Calculated properties

* chalcopyrite CdSiAs2 in I-42d, Se substituting for Cd, 1 in 10: HSE06 lattice constant a 5.972 Å, lattice constant c 10.79 Å, mean distance from the doped site to its 4 nearest neighbours 2.755 Å, change in volume per atom 0.217 %
* Sb4Te3 in C2/m, Te-site P (P(Te)) (site 2 of 3), 1 out of 18: r2SCAN+D3(BJ) lattice constant a 7.387 Å, lattice constant b 4.256 Å, lattice constant c 28.26 Å, mean distance from the doped site to its 3 nearest neighbours 2.631 Å, change in volume per atom -1.433 %
* Y2AuSi2 in P4/mbm: r²SCAN lattice constant a 6.872 Å, lattice constant c 4.305 Å, density 7.040 g/cm³, mean distance to the nearest neighbour 2.665 Å, shortest distance between two atoms 2.392 Å
* RuPtNiAl3 in P4mm, Pt-site Zn (Zn(Pt)), 1 out of 4: r²SCAN lattice constant a 3.031 Å, lattice constant c 8.579 Å, mean distance from the doped site to its 14 nearest neighbours 2.793 Å, change in volume per atom 0.079 %
* Ba4AsSe2 in P21/m: r²SCAN lattice constant a 4.645 Å, lattice constant b 15.45 Å, lattice constant c 8.006 Å
* Co2Ag2Cu3 in Cm, Ag-site Pd (Pd(Ag)) (next to 4 Ag, 5 Co and 3 Cu), 1 out of 10: PBEsol lattice constant a 8.557 Å, lattice constant b 2.632 Å, lattice constant c 7.882 Å, mean distance from the doped site to its 12 nearest neighbours 2.635 Å, change in volume per atom -0.419 %
* Pt2CuAl in P4/mmm, Pt-site Sc (Sc(Pt)), 1 out of 16: r²SCAN lattice constant a 3.974 Å, lattice constant c 3.540 Å, mean distance from the doped site to its 12 nearest neighbours 2.765 Å, change in volume per atom 1.626 %
* AuCuIn in I4mm, Sn substituting for In, 20% Sn: r²SCAN lattice constant a 3.537 Å, lattice constant c 8.325 Å, mean distance from the doped site to its 10 nearest neighbours 2.862 Å, change in volume per atom 1.664 %
* A15 Ta: r²SCAN lattice constant a 5.293 Å, density 16.21 g/cm³, mean distance to the nearest neighbour 2.725 Å, mean distance from Ta to its 12 nearest neighbours 3.026 Å [observed: a = 5.295 Å (A15 (beta-W type), 293 K, powder X-ray diffraction); Ta (Im-3m): density = 16.6 g/cm³ (bulk)]
* Sr2Zn4GeSi3 in P-4m2: r²SCAN lattice constant a 4.297 Å, lattice constant c 10.51 Å, density 5.080 g/cm³, mean distance to the nearest neighbour 2.658 Å, mean distance from Ge to its 4 nearest neighbours 2.577 Å
* Ca2CuO3 in Immm, O-site F (F(O)) (next to 2 Cu), 1 out of 15: r²SCAN lattice constant a 3.242 Å, lattice constant b 3.830 Å, lattice constant c 12.11 Å, mean distance from the doped site to its 2 nearest neighbours 2.017 Å, change in volume per atom 1.126 %
* Ni3Sn in P63/mmc, Li substituting for Ni, 1 in 18: r²SCAN lattice constant a 5.255 Å, lattice constant c 4.215 Å, mean distance from the doped site to its 12 nearest neighbours 2.619 Å, change in volume per atom 0.506 %